Simulation summary

We ran DFT-PBEsol on orthorhombic V$_2$NbMoO$_8$ (space group Cmmm) (uniaxial strain ε = +1.6% along [001]) and found that its magnetization M is 0.3 μB per atom.
When cubic Ni (space group Im-3m) (at 4.5 gigapascals) is calculated with DFT-r2SCAN, the V/N is 10 Å3/atom. Experiment gives Ni (Fm-3m) at ambient pressure a volume of 10.94 Å³/atom (293 K, diffraction).
We ran DFT-PBE on trigonal Ta$_4$HfNbC$_2$N$_4$ (space group P3m1) and found that its density of states N(E) averaged over approximately E$_F$ ± 0.4 eV is 0.458 states/eV per atom.
We ran BLYP on trigonal SrMn$_2$As$_2$ (space group P-3m1) (+1.6% biaxial (0001) strain at constant perpendicular cell length) and found that its magnetization M is 0.0 μB per atom.